At the r2SCAN+SOC level, tetragonal Ga5P2AsSb2 (I-4m2) shows an average volume per atom of 24.0 Å³/atom.

According to MACE-MPA-0 (machine-learned potential), hexagonal Sc3CoAl3Ga2 (P-62m) has an average volume per atom of 17.1 Å³/atom.

At the PET-MAD-S 1.6 (machine-learned potential) level, orthorhombic sodium dihydrogen phosphide (Imm2) shows an average volume per atom of 15.3 Å³/atom.

At the SG4 level, monoclinic Ba3SrGe2Te8 (Pm) shows an average volume per atom of 35.6 Å³/atom.

At the HISS level, rhombohedral CaIn2SnO6 (R3) shows an average volume per atom of 12.7 Å³/atom.

According to r2SCAN, tetragonal Ga2AlAsSb2 (I-4m2) has an average volume per atom of 21.8 Å³/atom.

According to SevenNet-0+D3(BJ) (machine-learned potential), Gd2S3-type yttrium oxide has an average volume per atom of 12.8 Å³/atom. In the lab, Y2O3 (Ia-3) shows a volume of 14.81 Å³/atom (diffraction).

At the HSE06 level, orthorhombic Nb11Fe (Immm) shows an average volume per atom of 17.2 Å³/atom.

At the r2SCAN+rVV10 level, triclinic Cs2Hg3Zr2S8 (P-1) shows an average volume per atom of 28.8 Å³/atom.

At the r2SCAN+D3(BJ) level, In4GaN5 (R-3m) shows an average volume per atom of 11.8 Å³/atom.

At the HSE06 level, trigonal V2CN (P3m1) shows an average volume per atom of 8.6 Å³/atom.

According to PBEsol, tetragonal ZrTiZn (I4mm) has an average volume per atom of 17.7 Å³/atom.

According to PBEsol, rhombohedral PdSnF6 (R-3) (biaxial ε_∥ = +1.5%, (0001) plane) (remark: doubtful: two programs disagree under PBEsol) has an average volume per atom of 16.3 Å³/atom.

At the rev-vdW-DF2 level, trigonal SbB3P2As2 (P3m1) shows an average volume per atom of 15.8 Å³/atom.

According to r2SCAN+rVV10, rhombohedral Mg2Co3Ga (R-3m) (biaxial ε_∥ = -1%, (0001) plane) has an average volume per atom of 13.6 Å³/atom.

According to SevenNet-0 (machine-learned potential), VB2 (R-3m) (+0.8% uniaxial strain along [0001]) has an average volume per atom of 8.6 Å³/atom. In the lab, unstrained VB2 (P6/mmm) shows a volume of 7.82 Å³/atom (diffraction).